First-principles data

Within DFT (r2SCAN), a (11-20)-oriented surface of Fe$_{6}$Si$_{2}$B (space group P-62m) is found to have a surface energy per unit area of 2.37 J m⁻².
NaAgGa2O4 (space group I-4) was studied in the RPA on the volume (on PBEsol's orbitals), where its equilibrium volume V$_{0}$ within the random phase approximation (RPA) equals 13.34 Å^3/atom.
Cd$_{3}$Al$_{2}$Si$_{3}$O$_{12}$ garnet was studied in PBE0, where its calculated bandgap equals 5.70 eV.
Within PBEsol+DMFT at 600 K with a fixed double counting, Co$_{3}$Ga$_{2}$Sn$_{2}$ (space group Immm) is found to have a magnetic-ion PDOS normalized to the total DOS at the poorer DMFT gap edge (0 when the gap is absent or determined by a wide band) of 0.00 % and a DMFT lasting moment m averaged over the Co sites of 0.24 μB.
Ti$_{3}$PtN (space group R-3c) was studied in the RPA on formation and cohesion (on r2SCAN's orbitals) (remark: from hcp Ti), where its RPA-calculated E$_{form}$ equals -1.239 eV/atom.
Within DFT (r2SCAN), Fe$_{3}$Ni$_{8}$ (space group C2/m) is found to have a ΔE$_{f}$ of -0.10 eV/atom.
Within an optimally tuned hybrid with spin-orbit coupling, ZnAl$_{2}$GeN$_{4}$ (space group Pmn2$_{1}$) is found to have a calculated bandgap of 4.96 eV.
Within DFT (r2SCAN), YNi$_{2}$Ga (space group P6$_{3}$/mmc) is found to have an atomic volume of 16.3 Å^3/atom.
plattnerite (PbO$_{2}$) was studied in DFT (r2SCAN), where its ΔE$_{f}$ equals -0.96 eV/atom. Experimentally, it has a formation enthalpy of -0.9483 eV/atom (tetragonal, 298 K).
β-SiB$_{3}$ was studied in hybrid DFT (HSE06), where its calculated bandgap equals 2.18 eV. In the lab, it shows a band gap of 2.0 eV (diffuse reflectance).
Within HSE06, with r2SCAN's spin-orbit correction, GeAs$_{2}$S$_{6}$ (space group R3) is found to have a calculated band-gap energy (E$_{g}$) in the PV cell of 1.44 eV.
Within HSE06+D3, CuGa$_{3}$As$_{2}$Te$_{2}$ (space group P-4m2) is found to have a calculated direct gap E$_{g}$^dir of 1.08 eV, a calculated E$_{g}$^SOC of 0.91 eV, a calculated density of 5.84 g/cc and an energy relative to the most stable decomposition products of 16 meV/atom.